Calculated properties

DFT-r2SCAN gives Ba2LaTaO6 (space group Fm-3m) a ΔH<sub>f</sub> of -3.35 eV/atom.
r2SCAN+rVV10 gives KNaNi2F6 (space group R32) a ΔH<sub>f</sub> of -2.61 eV/atom.
DFT-r2SCAN predicts that Ba2CaOsO6 (space group Fm-3m) has a ΔH<sub>f</sub> of -2.53 eV/atom.
r2SCAN+U predicts that K3Cr4F12 (space group Pmm2) has a ΔH<sub>f</sub> of -2.92 eV/atom.
r2SCAN+rVV10 gives cesium cobalt trichloride (space group P6<sub>3</sub>/mmc) a ΔH<sub>f</sub> of -1.66 eV/atom.
DFT-r2SCAN gives calcium magnesium oxide (space group R-3m) a ΔH<sub>f</sub> of -3.00 eV/atom.
DFT-r2SCAN predicts that Ba<sub>2</sub>Pt<sub>8</sub>Ag<sub>2</sub>Zn<sub>7</sub> (space group C2/m) has a ΔH<sub>f</sub> of -0.57 eV/atom.
DFT-PBE gives copper disulfide (space group Pnnm) a ΔH<sub>f</sub> of -0.10 eV/atom.
DFT-r2SCAN predicts that Mg<sub>5</sub>Ir<sub>2</sub>Pt (space group P4/nmm) has a ΔH<sub>f</sub> of -0.48 eV/atom.
r2SCANh predicts that CsNbN2 (space group I-42d) has a ΔH<sub>f</sub> of -1.01 eV/atom.
r2SCAN+rVV10 predicts that CBTSe (space group Ama2) has a ΔH<sub>f</sub> of -0.87 eV/atom.
Experimentally, TeO2 (P41212) has a formation enthalpy of -322.6 kJ/mol (298 K). DFT-HSE06 gives tellurium dioxide (space group P4<sub>2</sub>/mbc) a ΔH<sub>f</sub> of -0.89 eV/atom.
r2SCAN+D4 gives AuTaBr<sub>8</sub> (space group P-1) a ΔH<sub>f</sub> of -0.70 eV/atom.
r2SCAN+U predicts that vacancy-ordered double perovskite cesium hafnium chloride has a ΔH<sub>f</sub> of -2.33 eV/atom.
In the lab, PbV2O6 (Pnma) shows a formation enthalpy of -1842 kJ/mol (room-temperature solution calorimetry). DFT-r2SCAN gives lead metavanadate (space group Cc) (no spin) a ΔH<sub>f</sub> of -2.26 eV/atom.
DFT-r2SCAN gives Sc<sub>4</sub>Os<sub>2</sub>TlGa (space group I4/mmm) a ΔH<sub>f</sub> of -0.55 eV/atom.
DFT-r2SCAN gives lanthanum oxytelluride (space group I4/mmm) a ΔH<sub>f</sub> of -3.31 eV/atom.
r2SCAN+rVV10 gives PaON (space group Pnma) (no spin) a ΔH<sub>f</sub> of -2.89 eV/atom.
r2SCAN+rVV10 gives CuZn<sub>4</sub>As<sub>3</sub> (space group Cm) a ΔH<sub>f</sub> of -0.11 eV/atom.
DFT-r2SCAN gives BaPr<sub>2</sub>Sc<sub>2</sub>O<sub>7</sub> (space group P4<sub>2</sub>/mnm) a ΔH<sub>f</sub> of -3.64 eV/atom.
r2SCAN+U gives CaFe2TeF4 (space group R-3m) a ΔH<sub>f</sub> of -2.41 eV/atom.
r2SCAN+U predicts that Mn<sub>3</sub>RhO<sub>6</sub> (space group P1) has a ΔH<sub>f</sub> of -1.72 eV/atom.
r2SCAN+rVV10 gives KVMoO<sub>6</sub> (space group P-1) a ΔH<sub>f</sub> of -2.37 eV/atom.
r2SCAN+U predicts that gadolinium chromite (space group Imma) has a ΔH<sub>f</sub> of -3.13 eV/atom.
DFT-r2SCAN predicts that LaNi<sub>4</sub>Zn (space group Cmmm) has a ΔH<sub>f</sub> of -0.30 eV/atom.
DFT-PBE predicts that Be<sub>2</sub>(SO<sub>4</sub>)F<sub>2</sub> (space group C2) has a ΔH<sub>f</sub> of -2.28 eV/atom.
In the lab, KOH (P21/m) shows a formation enthalpy of -424.7 kJ/mol, or -1.467 eV/atom (298 K). r2SCAN+rVV10 gives potassium hydroxide (space group Cmc2<sub>1</sub>) a ΔH<sub>f</sub> of -1.48 eV/atom.
DFT-r2SCAN predicts that Ce3PbB (space group Pm-3m) has a ΔH<sub>f</sub> of -0.38 eV/atom.
r2SCAN+rVV10 gives cubic TlPaS3 (space group Pm-3m) a ΔH<sub>f</sub> of -1.36 eV/atom.
DFT-HSE06 predicts that Na<sub>2</sub>TiN<sub>2</sub> (space group I-42d) has a ΔH<sub>f</sub> of -0.75 eV/atom.
r2SCAN+rVV10 gives Mg<sub>2</sub>NiNF<sub>3</sub> (space group P4/mmm) a ΔH<sub>f</sub> of -2.33 eV/atom.
r2SCAN+rVV10 gives AgHg2O2Cl (space group P6222) a ΔH<sub>f</sub> of -0.47 eV/atom.